First-principles data

GGA-PBE gives CaMg<sub>2</sub>N<sub>2</sub> in P-3m1 a volume of 13.4 Å³ per atom.
Measurements on unstrained InP (F-43m) find a volume of 25.41 Å³/atom (diffraction). Vashishta (force field) gives ZB InP (uniaxial strain ∥ [110]: -0.75%) a volume of 25.2 Å³ per atom.
PBE+D3(BJ) predicts that Be<sub>3</sub>HgO<sub>4</sub> in I-42m has a volume of 9.0 Å³ per atom.
GFN1-xTB (tight binding) predicts that WTi2V2C5 in R3m has a volume of 9.1 Å³ per atom.
SevenNet-l3i5 (machine-learned potential) predicts that Sr2LaNbO6 in P4/mmm has a volume of 16.4 Å³ per atom.
GGA-PBEsol gives Ta2NbMoC3 in R3m (at 10 GPa) a volume of 11.5 Å³ per atom.
LDA gives AuSScSe in P3m1 a volume of 22.6 Å³ per atom.
LAK predicts that AuInPd<sub>2</sub> in Fm-3m has a volume of 18.2 Å³ per atom.
rSCAN gives AlBN<sub>2</sub> in P3m1 a volume of 8.2 Å³ per atom.
GFN1-xTB (tight binding) gives ordered GaP<sub>0.75</sub>As<sub>0.25</sub> in Amm2 (at p = 1.5 GPa) a volume of 22.3 Å³ per atom.
GGA-PBEsol predicts that Ba<sub>2</sub>O<sub>6</sub>SnTi in Amm2 ((001) in-plane biaxial strain of +0.5%) has a volume of 13.6 Å³ per atom.
GGA-PBEsol gives HfSi2N4 in R3m a volume of 10.2 Å³ per atom.